First-principles data

umangite (Cu3Se2), biaxial ε_∥ = +1%, (001) plane; PBE; mean atomic volume: 18.0 Å3/atom [measured: unstrained Cu3Se2 (P-421m): volume 17.56 Å³/atom (diffraction)]
La-Ag-Pb compound LaAgPb5 (space group P4/mmm, #123), biaxial ε_∥ = +1.5%, (001) plane; PBE (remark: doubtful); strain energy per atom: 1.024 meV atom⁻¹
cubic InN; PBE; theoretical Vickers hardness (H_v, empirical model): 7.603 GPa; polycrystalline longitudinal sound velocity: 5.266 km s⁻¹; polycrystalline transverse sound velocity: 2.776 km s⁻¹; Debye temperature derived from elastic moduli: 363.9 K [measured: InN (P63mc): Debye temperature 660 K (calorimetric, fit over narrow temperature range, heat capacity Debye fit); InN (wurtzite, P63mc): Knoop hardness 1140 kgf/mm², or 11.18 GPa]
anatase (TiO2), biaxial ε_∥ = +3%, (001) plane; r2SCAN0; computed minimum vertical band gap: 4.890 eV [measured: unstrained TiO2 (anatase, I41/amd): smallest direct gap 3.5 eV]
Cs2AgInCl6 double perovskite (space group Fm-3m); PBEsol (remark: doubtful); total (electronic + ionic) dielectric constant: 9.9
hafnium zirconium nitride Hf4ZrN5 (space group Immm, #71), (001) in-plane biaxial strain of +1.5%, no out-of-plane cell relaxation; PET-OMAD-S (machine-learned potential); strain energy per atom: 9.908 meV atom⁻¹; half-trace of the in-plane stress tensor (compression negative): 8.686 GPa
lithium tantalum niobium oxide Li2TaNbO6 (space group R3, #146), -2.25% uniaxial deformation along [0001]; HSE06@PBE; computed bandgap energy: 5.51 eV
tungsten molybdenum nitride W2MoN3 (space group P-6m2, #187), -2% uniaxial deformation along [1-100]; PBE; DOS near E_F (about ±0.2 eV): 0.533 states/eV per atom; strain energy per atom: 6.934 meV atom⁻¹; uniaxial stress (tension positive): -11.23 GPa
Sc2GeSiO7 (space group Cm, #8), [010]–[001] shear strain: +4.5%; PBE; computed minimum vertical band gap: 4.473 eV
TlCsBrF2 (space group Imm2, #44); PBE; mean atomic volume: 29.4 Å3/atom
Pt4S5Te2Se, atomically thin sheet; PBEsol (remark: doubtful); E_vac − E_VBM: 5.13 eV
Ag-Al compound AgAl (space group R-3m, #166), biaxial ε_∥ = +1.2%, (0001) plane; rSCAN; DOS near E_F (about ±0.2 eV): 0.309 states/eV per atom; average v_F: 10.72 10⁵ m/s